Calculated properties

compound  space group  system  functional  remark  net magnetic moment [μB/atom]  observed
Ir2Co3Al5  P-6m2  -  DFT (PBE)  -  0.47  -
Li$_{2}$MnV$_{3}$O$_{8}$  R3m, no. 160  at p = 8 GPa  PW91  -  0.57  -
MnFeCoNi$_{5}$  Pmm2, no. 25  -  DFT (PBEsol)  -  1.29  -
BeCe2As2Te  P-6m2  -  r2SCAN meta-GGA  -  0.33  -
LaAgV2O6  P4/mmm  at 8 GPa  DFT (PBE)  -  0.13  -
Cu$_{2}$VN$_{2}$Br  P$\bar{6}$m2, no. 187  -  DFT-LDA  -  0.02  -
Li$_{4}$Ti$_{3}$Cr$_{2}$O$_{12}$  P$\bar{1}$, no. 2  -  r2SCAN meta-GGA  -  0.19  -
MnPtAs  F$\bar{4}$3m, no. 216  -  DFT (PBEsol)  -  1.33  -
NbVO$_{4}$  Cmmm, no. 65  uniaxial strain ∥ [001]: +2.25%, transverse dimensions constant  DFT (PBEsol)  -  0.31  -
SrRu$_{2}$TiO$_{6}$  P4/mmm, no. 123  -  DFT (PBEsol)  -  0.12  -
bismuth ferrite  R3c, no. 161  (0001) in-plane biaxial strain of -1%  DFT (PBEsol)  not the ground state  0.62  BiFeO3 (perovskite): saturation moment per atom = 0.01 μB (in a saturating field, 5 K, weak ferromagnetism of canted antiferromagnet, epitaxial film, SQUID magnetometry)
MnFeP$_{2}$O$_{8}$  Pmc2$_{1}$, no. 26  -  r2SCAN meta-GGA  -  0.00  -
LaNdCuO$_{4}$  I4mm, no. 107  -  r2SCAN meta-GGA  -  0.40  -
Ni$_{3}$Fe  Pmmn, no. 59  -  r2SCAN meta-GGA  -  1.27  Fe0.25Ni0.75 (Pm-3m): saturation moment per atom = 1.22 μB (single crystal, 300 K, atomically ordered, volume magnetization)
chromium monosilicide  Pm$\bar{3}$m, no. 221  -  SCAN  -  0.96  -
ferrous chloride  P4$_{2}$/mnm, no. 136  -  LAK  not the ground state  1.33  FeCl2 (R-3m): saturation moment per atom = 1.467 μB (single crystal, in a saturating field, 4.2 K, saturation magnetisation above the metamagnetic transition)
Rb$_{5}$Fe$_{2}$CrO$_{6}$  I$\bar{4}$2d, no. 122  -  PBE+U  -  0.36  -
RbLuV$_{2}$O$_{7}$  P4/mmm, no. 123  -  PBE+U  -  0.00  -
LiNiAs$_{2}$O$_{7}$  P2$_{1}$, no. 4  -  PBE+U  -  0.09  -
MgNi3O4  R-3m  at 6 GPa  DFT (PBE)  -  0.00  -
CdNiSe$_{2}$  R3m, no. 160  under biaxial strain of +1.6% in the (0001) plane, other dimensions fixed  DFT (PBE)  -  0.29  -
Ta$_{3}$FeS$_{6}$  P6$_{3}$22, no. 182  uniaxial strain ∥ [0001]: -1.5%, transverse dimensions constant  r2SCAN meta-GGA  -  0.09  -
Ti$_{3}$VO$_{8}$  P$\bar{4}$m2, no. 115  at p = 5 GPa  DFT (PBE)  -  0.08  -
LiZnVF$_{6}$  P4$_{2}$nm, no. 102  -  PBE+U  -  0.22  -
CdFe2O4  I41/amd  +2% biaxial strain in the (001) plane  r2SCAN meta-GGA  -  0.00  -
Co$_{9}$Cu$_{5}$  P3m1, no. 156  -  DFT (PBEsol)  -  1.01  -
AgCrTe$_{2}$  R3m, no. 160  (0001) in-plane biaxial strain of +1%  r2SCAN+rVV10  -  0.75  -
L12 GaNi$_{3}$  -  -  DFT (PBEsol)  -  0.19  GaNi3 (Pm-3m): saturation moment per atom = 0.029 μB (doped with 0.1 at.% Fe; printed per Fe atom, magnetization)
MnNi$_{3}$Al$_{2}$  P4/mmm, no. 123  uniaxial strain ε = -2.25% along [100]  DFT (PBEsol)  -  0.70  -
rutile vanadium dioxide  P4$_{2}$/mnm, no. 136  -  vdW-DF-C09  -  0.33  -
BiVAl$_{2}$O$_{6}$  R3, no. 146  -  HSE06 hybrid DFT  -  0.20  -
MnCoPd$_{3}$Ni$_{3}$  P$\bar{4}$m2, no. 115  under biaxial strain of -3% in the (001) plane, other dimensions fixed  DFT (PBE)  -  1.08  -